DFT results

formula  space group  theory  remark  result  experiment
trigonal SbTe2  P-3m1  r2SCAN+rVV10, from the Fermi surface  -  average plasma frequency ωp 5.04 eV  -
AlB2-type MnB2  -  r2SCAN meta-GGA  -  magnetization M 0.0 μ_B/atom  saturation moment per atom = 0.0633 μB (AlB2 type)
orthorhombic LuPO4  Cmcm  r2SCAN meta-GGA  -  cell volume per atom 13 Å³ per atom  LuPO4 (I41/amd): volume = 11.40 Å³/atom (diffraction)
tetragonal NiPtCuAl  P4/nmm  r2SCAN meta-GGA  -  electrical resistivity due to phonon scattering at 300 K along the least resistive direction 4.80 uOhm cm; resistivity anisotropy ρ_max/ρ_min 1.35; phonon contribution to the resistivity at 77 K (Ziman formula, r2SCAN meta-GGA) 0.95 uOhm cm; r2SCAN relative temperature coefficient of the electron-phonon resistivity, d(ln ρ)/dT, at 300 K 0.364 % per K; τ_Drude (300 K, r2SCAN) 27.0 fs; intraband plasma energy at the r2SCAN level 5.59 eV  -
trigonal SmHfN2Cl  P3m1  r2SCAN meta-GGA  4f moments left out  magnetization M 0.0 μ_B/atom  -
LaRhIr2Ga2  Cmmm  PBEsol with the coupling to phonons  -  electronic heat capacity coefficient γel 16.82 mJ/(mol K²)  -
Sc2MoC2N  P63/mmc  DFT (PBEsol)  -  square-wire resistivity ρ (w = 8 nm, T = 300 K) 122.6 uOhm cm  -
monoclinic Sb2O2(SO4)  C2  G0W0 with the Bethe-Salpeter equation (from r2SCAN)  -  lowest direct excitonic transition energy from G₀W₀ and the Bethe–Salpeter equation 5.55 eV; theoretical exciton binding energy Eb accounted for in the optical band gap 0.87 eV  -
trigonal Li2CrO2F  P-3m1  r2SCAN+U  -  theoretical band gap 3.6 eV  -
tetragonal CsCaHF2  P4/mmm  r2SCAN+rVV10  -  cell volume per atom 18 Å³ per atom  -
Zr11TiO24  P1  r2SCAN meta-GGA  -  cell volume per atom 11 Å³ per atom  -
trigonal MgSnTe2  P3m1  r2SCAN+rVV10  -  magnetization M 0.0 μ_B/atom  -